| compound | space group | system | functional | result | experiment |
|---|---|---|---|---|---|
| Cu2O | No. 224 | +1.2% (110) biaxial strain | MACE-MPA-0 (machine-learned potential) | lowest optical phonon at the zone centre (negative if imaginary) 56.39 cm⁻¹ | - |
| PbHfMoO6 | No. 216 | using the BaHfMoO6 cell parameters | PET-MAD-S 1.6 (machine-learned potential) | lowest optical phonon at the zone centre (negative if imaginary) -108.7 cm⁻¹ | - |
| La2LuAlO6 | No. 148 | - | DFT (LDA) | lowest optical phonon at the zone centre (negative if imaginary) 49.56 cm⁻¹; mean electronic relative permittivity 4.839; long-wavelength refractive index (mean over directions) 2.200; birefringence (extraordinary less ordinary index) -0.099 | - |
| rutile-type ZrO2 | No. 136 | ε_biax = +2.4% in the (100) plane, all other strains zero | DFT-PBE | lowest optical phonon at the zone centre (negative if imaginary) 94.36 cm⁻¹; mean electronic relative permittivity 5.154; long-wavelength refractive index (mean over directions) 2.270 | unstrained ZrO2 (phase not stated): electronic permittivity 4.8 (refractive index squared), refractive index 2.2 (mean index) |
| LuBiAl2O6 | P4/mmm | at 10 GPa | DFT-PBE | lowest optical phonon at the zone centre (negative if imaginary) -251.5 cm⁻¹ | - |
| Hg7ZnSe3Te5 | R3m | - | PET-OMAD-S (machine-learned potential) | lowest optical phonon at the zone centre (negative if imaginary) 11.59 cm⁻¹ | - |
| HgCl | I4/mmm | - | rev-vdW-DF2 | lowest optical phonon at the zone centre (negative if imaginary) 38.03 cm⁻¹ | - |
| ZnAl2O4 spinel | - | +1.5% (001) biaxial strain | DFT-PBE | lowest optical phonon at the zone centre (negative if imaginary) 179.6 cm⁻¹; mean electronic relative permittivity 3.479; long-wavelength refractive index (mean over directions) 1.865; birefringence (extraordinary less ordinary index) -0.013 | unstrained ZnAl2O4 (Fd-3m): refractive index 1.805 (at 589 nm) |
| InSn2NbO6 | No. 123 | - | SevenNet-0 (machine-learned potential) | lowest optical phonon at the zone centre (negative if imaginary) -270.1 cm⁻¹ | - |
| Ba2AlNbO6 | No. 225 | - | DFT-PBEsol | lowest optical phonon at the zone centre (negative if imaginary) 134.7 cm⁻¹; mean electronic relative permittivity 4.944; long-wavelength refractive index (mean over directions) 2.223; birefringence (extraordinary less ordinary index) 0.000 | - |
| C15 HfNi2 | Fd-3m | - | DFT-PBEsol | lowest optical phonon at the zone centre (negative if imaginary) 88.04 cm⁻¹ | - |
| wurtzite AlSb | - | +1.2% (11-20) biaxial strain | DFT-PBE | lowest optical phonon at the zone centre (negative if imaginary) 49.03 cm⁻¹ | - |
| SnGeSeTe | P4/mmm | - | DFT-PBE | lowest optical phonon at the zone centre (negative if imaginary) -127.1 cm⁻¹ | - |
| In3GaTe2Se2 | P3m1 | - | PET-OMAD-S+D3(BJ) (machine-learned potential) | lowest optical phonon at the zone centre (negative if imaginary) 20.27 cm⁻¹ | - |
| Bi-I | - | - | DFT-PBE | lowest optical phonon at the zone centre (negative if imaginary) 74.28 cm⁻¹ | - |
| 12R-PbI2 | - | - | optB88-vdW | lowest optical phonon at the zone centre (negative if imaginary) 17.43 cm⁻¹ | - |